Calculated properties

- Ga5AlP4Sb2 [Pmm2]: DFT (r2SCAN) average volume per atom 22.9 Å³/atom
- Ta3WMo2 [P4/mmm]: PET-OMat-S (machine-learned potential) average volume per atom 16.9 Å³/atom
- Mg2Zn2SeTe3 [P-4m2]: hybrid DFT (HSE06) average volume per atom 29.7 Å³/atom
- HfTi2Te3H6 [Cm]: DFT (r2SCAN) average volume per atom 12.8 Å³/atom
- IrCu3 [Pmmm]: OFR2 average volume per atom 12.2 Å³/atom
- CaGe2O5 [P-1], +1% biaxial strain in the (100) plane: HISS average volume per atom 11.4 Å³/atom [experimental value: unstrained CaGe2O5 (P-1): volume 11.35 Å³/atom (diffraction)]
- InGa3P2Sb2 [Pm], uniaxially strained by -4.5% along [100]: r²SCAN+SOC average volume per atom 24.9 Å³/atom
- MgScNi [I4mm]: PET-OMat-S (machine-learned potential) average volume per atom 17.9 Å³/atom